Computed values

Calculations on W2Ag (Fmmm) (+0.75% uniaxial strain along [100]) with PBE yield a density of states within about 0.2 eV of the Fermi level of 0.721 states/eV per atom, a mean Fermi velocity of 5.041 10⁵ m/s, an energy relative to the unstrained cell of 0.408 meV/atom and a uniaxial stress, positive in tension of 1.315 GPa. With WC, we obtain for tetragonal LaCo2Ge2 (I4/mmm) a density of states within about 0.2 eV of the Fermi level of 0.909 states/eV per atom. With WC, we obtain for NiAs-type CrTe (P6_3/mmc) a density of states within about 0.2 eV of the Fermi level of 0.493 states/eV per atom, a mean Fermi velocity of 3.709 10⁵ m/s, a spin polarisation near the Fermi level of 57.35 % and a largest spin moment on one atom of 3.772 μB. When it is measured, the ordered moment is 2.45 μB (NiAs type, for Cr). With LDA, we obtain for ScZnTlC2 (P-4m2) (remark: doubtful) a density of states within about 0.2 eV of the Fermi level of 0.188 states/eV per atom. With PBE, we obtain for Fe2P (P4/nmm) a density of states within about 0.2 eV of the Fermi level of 0.939 states/eV per atom, a spin polarisation near the Fermi level of -60.92 % and a largest spin moment on one atom of 1.766 μB. Measurements on Fe2P (P-62m) find an ordered moment of 1.7 μB (single crystal, for Fe, 77 K, polarized neutron diffraction at liquid-nitrogen temperature). Calculations on trigonal Ga2Ge2Te5 (P-3m1) (in the unit cell of Sc2Ge2Te5) with PBEsol yield a density of states within about 0.2 eV of the Fermi level of 0.438 states/eV per atom. Calculations on Ru2MoSi6 (Immm) with PBE yield a density of states within about 0.2 eV of the Fermi level of 0.261 states/eV per atom. Calculations on monoclinic Si5C4Ge (Cm) ([100]–[010] shear strain: +2.25%) with LDA yield a density of states within about 0.2 eV of the Fermi level of 0.110 states/eV per atom, an energy relative to the unstrained cell of 1.584 meV/atom and a shear stress of 1.940 GPa. With RPBE, we obtain for antiperovskite La3InN (Pm-3m) a density of states within about 0.2 eV of the Fermi level of 0.462 states/eV per atom. With PBE, we obtain for trigonal Co2CuAl (P3m1) a density of states within about 0.2 eV of the Fermi level of 0.860 states/eV per atom, a mean Fermi velocity of 2.693 10⁵ m/s, a spin polarisation near the Fermi level of -57.88 %, a largest spin moment on one atom of 1.723 μB, a Drude plasma energy (mean over directions) of 5.055 eV and a Drude plasma energy (in the basal plane) of 5.038 eV. With PBEsol, we obtain for cubic RhCo (Pm-3m) a density of states within about 0.2 eV of the Fermi level of 1.556 states/eV per atom, a mean Fermi velocity of 2.880 10⁵ m/s, a spin polarisation near the Fermi level of -71.26 % and a largest spin moment on one atom of 2.071 μB. Calculations on orthorhombic Zr2TaNb2N5 (Imm2) with r2SCAN yield a density of states within about 0.2 eV of the Fermi level of 0.378 states/eV per atom. Calculations on CuNiSeTe (R3m) (at 4 GPa) with AM05 yield a density of states within about 0.2 eV of the Fermi level of 0.598 states/eV per atom and a mean Fermi velocity of 5.629 10⁵ m/s. Calculations on cubic BiTe (Fm-3m) with PW91 yield a density of states within about 0.2 eV of the Fermi level of 0.833 states/eV per atom. With PBEsol, we obtain for hexagonal In (P6_3/mmc) a density of states within about 0.2 eV of the Fermi level of 0.413 states/eV per atom. With PBE, we obtain for rhombohedral TiWNi3Al3 (R3m) a density of states within about 0.2 eV of the Fermi level of 0.466 states/eV per atom.